{"formula": "CeCr2B6", "sg": "Immm", "xc": "PBEsol, harmonic", "lowest optical phonon at Γ (negative if imaginary) by PBEsol [cm⁻¹]": 176, "highest phonon at Γ without the LO shift by PBEsol [cm⁻¹]": 915, "lowest phonon among the waves that double the cell (negative if imaginary) by PBEsol [cm⁻¹]": 123, "most imaginary phonon (negative, or 0 if there is none) by PBEsol [cm⁻¹]": 0, "top of the phonon spectrum by PBEsol [cm⁻¹]": 922, "mean phonon frequency by PBEsol [cm⁻¹]": 504}
{"formula": "Hg2SnBr6", "sg": "P-1", "xc": "r²SCAN+rVV10", "lowest optical vibration at Γ [cm⁻¹]": 13, "highest vibration at Γ, with the longitudinal shift [cm⁻¹]": 240}
{"formula": "Ac1 Al1 Ga1 H1", "sg": "#156", "xc": "r2SCAN", "density [g/cm³]": 6.77, "energy above competing phases [meV/atom]": -42, "cohesive energy [eV/atom]": 3.71}
{"formula": "Ba1 Pb2 Tl2", "sg": "#139", "xc": "r2SCAN", "share of sunlight that a flat surface absorbs [%]": 41, "plasmonic quality −ε1/ε2 at 532 nm": 0.08, "reflectance at 532 nm [%]": 54, "transmittance of daylight through a film 10 nm thick [%]": 21, "contrast of the reflectance between polarisations at 532 nm [points]": 19}
{"formula": "Be2 S3 Zn1", "sg": "#31", "case": "temperature: 300, bands: hse06, carriers: holes, doping: 19", "xc": "strained cells' levels (r²SCAN, without spin-orbit coupling)", "holes' deformation potential [eV]": 2.7}
{"formula": "RaLaAgCl6", "sg": "P-6", "xc": "r²SCAN+rVV10", "lowest optical vibration [cm⁻¹]": 14, "top vibration frequency [cm⁻¹]": 233}
{"formula": "Br3 Rb1", "sg": "#4", "xc": "r2SCAN", "change of the mean refractive index with pressure [10⁻³ per GPa]": 93.86, "largest stress-optic coefficient [per TPa]": 307.54, "largest acousto-optic figure of merit for longitudinal sound [10⁻¹⁵ s³/kg]": 414.33, "largest Brillouin figure n⁷p²/ρv [10⁻⁹ m² s/kg]": 3340.1}
{"formula": "SrCuBi", "sg": "P63/mmc", "case": "element: Cu", "xc": "r²SCAN, with a core hole", "mean Cu 2p3/2 binding energy with a core hole [eV]": 933.56, "range of the Cu 2p3/2 binding energies over the sites [eV]": 0.00}
{"formula": "C1 Cu1 N1 S1", "sg": "#186", "xc": "r2SCAN", "electronic permittivity": 4.67}
{"formula": "Mg1 Mo1 O4", "sg": "#13", "xc": "r²SCAN+rVV10", "volume [Å³/atom]": 12, "lab value": "Mg1 Mo1 O4 (C2/m): volume = 13.23 Å³/atom (293 K, diffraction)"}
{"formula": "antiperovskite Ca3BiN", "xc": "HSE06", "calculated band gap [eV]": 1.1}
{"formula": "Mg1 Se4 Si1 Tl2", "sg": "#125", "xc": "r²SCAN+rVV10", "volume [Å³/atom]": 26}